rev-vdW-DF2 gives SnGeSSe (Pm) (-2% biaxial strain in the (001) plane) a theoretical band gap of 0.43 eV.
LDA predicts that rock-salt caesium bromide (Fm-3m, cubic) has a theoretical band gap of 4.22 eV. In the lab, CsBr (Pm-3m) shows a band gap of 7.3 eV.
r²SCAN gives ilmenite-type zinc tin trioxide (R-3, rhombohedral) (4.5 GPa) a theoretical band gap of 2.28 eV. In experiments on ZnSnO3 (R-3) at ambient pressure, the optical gap is 3.7 eV (at an unstated temperature, by optical absorption).
HSE03 gives Sr2CaGa3Si3H3 (R3, rhombohedral) a theoretical band gap of 0.64 eV.
LDA predicts that GaAlPSb (P3m1, trigonal) has a theoretical band gap of 0.27 eV.
GLLB-SC predicts that Y2SiWO8 (I-4, tetragonal) ([001] axis strained uniaxially by +1.5%) has a theoretical band gap of 4.97 eV.
GW (G0W0@PBE) gives SnSiC2 (R3m) (on the lattice of PbSiC2) a theoretical band gap of 1.50 eV.
PBEsol+D3(BJ)+SOC gives Al4TeSeS2 (P3m1, trigonal) a theoretical band gap of 0.00 eV.
GGA-PBEsol gives Ni6In2BiSb (Pmm2, orthorhombic) (+1% (100) biaxial strain) a theoretical band gap of 0.00 eV.
GGA-PBE gives Ag2CoSn (Fm-3m, cubic) a theoretical band gap of 0.00 eV.
r²SCAN gives InGa2AlSe6 (R3) (remark: doubtful: the gap is so narrow that the bands may be crossed or inverted) a theoretical band gap of 0.11 eV.
PBE+D3 predicts that BiAsPI (P3m1) has a theoretical band gap of 0.00 eV.